Calculated properties

PBE+U gives ZrGeO4 (I-4m2) an electron band mass of 0.63 m_0.
DFT (PBEsol) gives Ge3N4 (P31c) (+1.5% biaxial strain in the (11-20) plane) a mean biaxial stress (tension positive) of 4.841 GPa.
DFT (PBE) predicts that HgBa (Pm-3m) has an electronic density of states near the Fermi level (within about 0.2 eV) of 0.722 states/eV per atom and a mean magnitude of the group velocity on the Fermi surface of 6.419 10⁵ m/s.
SevenNet-0 (machine-learned potential) predicts that HgCuNa (P-6m2) (remark: without LO-TO splitting) has a maximum zone-center phonon frequency (no LO-TO splitting) of 142 cm^-1.
DFT (PBEsol) predicts that Cd2SSe (R3m) (remark: doubtful) has an average high-frequency dielectric constant of 7.445 and a n_∞ (orientational average) of 2.729. As measured, Cd2SSe (alloy, P63mc) has a refractive index of 2.35 (film, transmission).
DFT (PBE) gives Ru3Rh (P-6m2) a ΔH_f of 0.00 eV/atom.
optB86b-vdW gives GeIn3SbS7 (P3m1) (remark: doubtful: the gap is so narrow that the bands may be inverted) a hole effective mass (harmonic mean over directions) of 0.565 m_0.
HSE06@PBE predicts that Sn2HfGeO8 (Cm) has a theoretical E_g (direct) of 3.843 eV.
PET-OMat-S (machine-learned potential) predicts that Pd2CoSi6 (I4/mmm) has a compression modulus of 129 GPa.
DFT (PBEsol) predicts that Zr2GeSiO8 (I-4) has a V/N of 10.1 Å^3/atom.
GW (G₀W₀@PBE) predicts that AlGaIn2O6 (P-6m2) (-2.25% biaxial strain in (0001), no Poisson relaxation) has a theoretical VBM–CBM gap of 3.99 eV.
r2SCAN+rVV10 predicts that Zr3Te4 (R-3m) (remark: doubtful: it includes the strain energy of another functional's geometry) has a ΔH_f of -0.75 eV/atom.
PBE+U gives BiCr2Ba5O10 (I4/mmm) a unit-cell parameter a of 5.588 Å and a c-axis length of 18.79 Å.
PW91 predicts that ScGa2B3P6 (P3m1) (remark: doubtful) has an electronic density of states near the Fermi level (within about 0.4 eV) of 0.197 states/eV per atom.
GFN1-xTB (tight binding) predicts that Si3Ge2Sn (P3m1) (biaxially strained by +2.4% in the (0001) plane) (remark: without LO-TO splitting) has a maximum zone-center phonon frequency (no LO-TO splitting) of 369 cm^-1.
optB88-vdW gives Ge2SbAsTe5 (P3m1) a V/N of 30.4 Å^3/atom.
DFT (PBEsol) gives NaSnFBr2 (P4/mmm) (remark: doubtful: the gap is so narrow that the bands may be inverted) a hole effective mass (harmonic mean over directions) of 0.041 m_0.
DFT (PBEsol) predicts that ordered Ge0.625Si0.375 (P3m1) (uniaxial strain ε = +3.6% along [1-100]) has an elastic strain energy of 11.64 meV atom⁻¹ and a σ (uniaxial, tension positive) of 4.758 GPa.
LAK gives AlIn2NSb2 (I-4m2) (biaxially strained by -2% in the (001) plane) a V/N of 26.6 Å^3/atom.
DFT (PBEsol) gives PbB2GeO6 (R-3) a ΔH_f of -2.01 eV/atom.
DFT (PBE) gives NaO (Immm) (-3.6% biaxial strain in the (010) plane, other dimensions held) a static relative permittivity of 4.6.
DFT (PBEsol) gives ordered Mg0.2Zn0.8O (P3m1) (biaxially strained by -0.5% in the (0001) plane) an elastic strain energy of 0.475 meV atom⁻¹ and a mean biaxial stress (tension positive) of -1.058 GPa.
HSE06@PBE predicts that Al2SiO5 (Cmcm) has a theoretical VBM–CBM gap of 7.54 eV. Experiment gives Al2SiO5 (Pnma) a band gap of 9.1 eV (single crystal, XPS valence edge plus core-level electron energy loss onset).
MACE-MPA-0 (machine-learned potential) gives ordered Sc0.5Ga0.5N (P4/mmm) a Hill shear modulus of 110.9 GPa, a VRH-averaged elastic modulus E of 278.9 GPa, an elastic modulus C11 of 386.7 GPa, an elastic modulus C12 of 67.47 GPa, an elastic modulus C13 of 131.2 GPa and an elastic modulus C33 of 294.9 GPa.